Calculated properties

Formula & Symmetry & Case & Method & Result & experiment \\
\hline
Ga6P2AsSb3 & P3m1 & +2.4% uniaxial strain along [0001] & r²SCAN & unit-cell edge length a 4.112 Å; lattice constant c 20.70 Å; ρ 5.044 g/cm³; mean nearest-neighbour (NN) spacing 2.497 Å; minimum first-shell distance around Ga 2.394 Å; longest center-to-vertex distance in the Ga coordination polyhedron 2.704 Å & - \\
cubic iron disulphide & - & at 15 GPa & r²SCAN & unit-cell edge length a 5.262 Å; ρ 5.470 g/cm³; mean nearest-neighbour (NN) spacing 2.144 Å; minimum first-shell distance around S 2.118 Å; longest center-to-vertex distance in the S coordination polyhedron 2.197 Å; volumetric strain -7.644 % & FeS2 (pyrite, Pa-3) at ambient pressure: a = 5.41 Å, density = 5.0116 g/cm³ (300 K) \\
AlNbO4 (aluminium niobate) & Cmmm & - & HSE06 & unit-cell edge length a 6.357 Å; unit cell dimension b 6.489 Å; lattice constant c 2.976 Å; ρ 4.974 g/cm³; mean nearest-neighbour (NN) spacing 1.938 Å & - \\
GaIn2PAs2 & Imm2 & - & r²SCAN & unit-cell edge length a 4.144 Å; unit cell dimension b 12.51 Å; lattice constant c 5.905 Å; ρ 5.207 g/cm³; mean nearest-neighbour (NN) spacing 2.482 Å & - \\
Cr2GaC (chromium gallium carbide) & C2/m & - & r²SCAN & unit-cell edge length a 5.065 Å; unit cell dimension b 2.925 Å; lattice constant c 6.574 Å; ρ 6.551 g/cm³; mean nearest-neighbour (NN) spacing 2.178 Å; conventional unit cell angle β 104.8 deg & Cr2GaC (P63/mmc): density = 6.81 g/cm³ (theoretical density from lattice parameters) \\
PtTiSi & F-43m & - & r²SCAN & unit-cell edge length a 5.870 Å; ρ 8.900 g/cm³; mean nearest-neighbour (NN) spacing 2.542 Å; minimum first-shell distance around Ti 2.542 Å; longest center-to-vertex distance in the Ti coordination polyhedron 2.542 Å & - \\
AlN (aluminium nitride) & F-43m & -1% uniaxial strain along [111] & r²SCAN & unit-cell edge length a 4.357 Å; ρ 3.292 g/cm³; mean nearest-neighbour (NN) spacing 1.880 Å; minimum first-shell distance around Al 1.880 Å; longest center-to-vertex distance in the Al coordination polyhedron 1.889 Å; average strain perpendicular to the loading direction 0.148 % & unstrained AlN (P63mc): density = 3.23 g/cm³ (298 K); unstrained AlN (zincblende, F-43m): a = 4.37 Å \\
Au3Pt2 & R-3m & +1% biaxial strain in the (0001) plane & r²SCAN & unit-cell edge length a 2.869 Å; lattice constant c 35.04 Å; ρ 19.57 g/cm³; mean nearest-neighbour (NN) spacing 2.852 Å; minimum first-shell distance around Au 2.849 Å; longest center-to-vertex distance in the Au coordination polyhedron 2.908 Å & - \\
CaPbO2 & Pnma & at 8 GPa & r²SCAN & unit-cell edge length a 5.679 Å; unit cell dimension b 3.617 Å; lattice constant c 12.06 Å; ρ 7.491 g/cm³; mean nearest-neighbour (NN) spacing 2.232 Å; average Ca-site bond length (5 nearest neighbors) 2.271 Å & - \\
CuLaMg & P4/nmm & - & r²SCAN & unit-cell edge length a 4.186 Å; lattice constant c 8.150 Å; ρ 5.272 g/cm³; mean nearest-neighbour (NN) spacing 2.907 Å & - \\
TiSi4C5 & I-4 & - & r²SCAN & unit-cell edge length a 6.996 Å; lattice constant c 4.445 Å; ρ 3.362 g/cm³; mean nearest-neighbour (NN) spacing 1.902 Å & - \\
NiSiP2 & P-4m2 & - & r²SCAN & unit-cell edge length a 3.482 Å; lattice constant c 5.508 Å; ρ 3.698 g/cm³; mean nearest-neighbour (NN) spacing 2.205 Å & - \\
SnPb3S4 & C2/m & - & r²SCAN & unit-cell edge length a 13.92 Å; unit cell dimension b 4.197 Å; lattice constant c 7.270 Å; ρ 6.897 g/cm³; mean nearest-neighbour (NN) spacing 2.941 Å; conventional unit cell angle β 100.0 deg & - \\
TlWOBr4 & C2/m & - & r²SCAN+rVV10 & unit-cell edge length a 12.97 Å; unit cell dimension b 3.782 Å; lattice constant c 7.774 Å; ρ 6.636 g/cm³; mean nearest-neighbour (NN) spacing 2.449 Å; conventional unit cell angle β 108.2 deg & - \\
AlBN2 & Cm & - & r²SCAN+rVV10 & unit-cell edge length a 5.634 Å; unit cell dimension b 2.710 Å; lattice constant c 4.813 Å; ρ 3.059 g/cm³; mean nearest-neighbour (NN) spacing 1.584 Å; conventional unit cell angle β 103.6 deg & - \\
delafossite CoPtO2 & - & - & r²SCAN & unit-cell edge length a 2.823 Å; lattice constant c 17.79 Å; ρ 11.61 g/cm³; mean nearest-neighbour (NN) spacing 1.921 Å & a = 2.82, c = 17.8 Å (delafossite) \\
Heusler SnFe2Ti & Fm-3m & - & HSE06 & unit-cell edge length a 5.965 Å; ρ 8.710 g/cm³; mean nearest-neighbour (NN) spacing 2.583 Å; minimum first-shell distance around Fe 2.583 Å; longest center-to-vertex distance in the Fe coordination polyhedron 2.583 Å & a = 6.074 Å (diffraction) \\
CdZn2BeS4 & P-42m & - & r²SCAN & unit-cell edge length a 5.414 Å; lattice constant c 5.314 Å; ρ 4.056 g/cm³; mean nearest-neighbour (NN) spacing 2.246 Å & - \\
MgHgGe2As4 & I-4 & -1.2% uniaxial strain along [001] & r²SCAN & unit-cell edge length a 5.988 Å; lattice constant c 11.10 Å; ρ 5.588 g/cm³; mean nearest-neighbour (NN) spacing 2.487 Å; minimum first-shell distance around As 2.439 Å; longest center-to-vertex distance in the As coordination polyhedron 2.655 Å & - \\
HfSn2S5Se & Cm & -3% uniaxial strain along [001] & r²SCAN+D3(BJ) & unit-cell edge length a 13.78 Å; unit cell dimension b 3.675 Å; lattice constant c 8.540 Å; ρ 5.195 g/cm³; mean nearest-neighbour (NN) spacing 2.561 Å; minimum first-shell distance around S 2.523 Å & - \\
ScMo5 & C2/m & at 6 GPa & r²SCAN & unit-cell edge length a 10.06 Å; unit cell dimension b 3.152 Å; lattice constant c 6.306 Å; ρ 9.190 g/cm³; mean nearest-neighbour (NN) spacing 2.689 Å; minimum first-shell distance around Sc 2.794 Å & - \\
ScSbO4 & P21/c & - & r²SCAN & unit-cell edge length a 5.707 Å; unit cell dimension b 4.730 Å; lattice constant c 5.655 Å; ρ 5.400 g/cm³; mean nearest-neighbour (NN) spacing 1.990 Å; conventional unit cell angle β 111.6 deg & - \\
Al2In3P4Sb & Imm2 & - & HSE06 & unit-cell edge length a 4.125 Å; unit cell dimension b 4.152 Å; lattice constant c 29.32 Å; ρ 4.260 g/cm³; mean nearest-neighbour (NN) spacing 2.491 Å; minimum first-shell distance around In 2.546 Å & - \\
Zn3Mg3S2Se4 & Cm & -1% uniaxial strain along [010] & HSE06 & unit-cell edge length a 15.01 Å; unit cell dimension b 4.020 Å; lattice constant c 9.664 Å; ρ 3.827 g/cm³; mean nearest-neighbour (NN) spacing 2.429 Å; minimum first-shell distance around Se 2.452 Å & - \\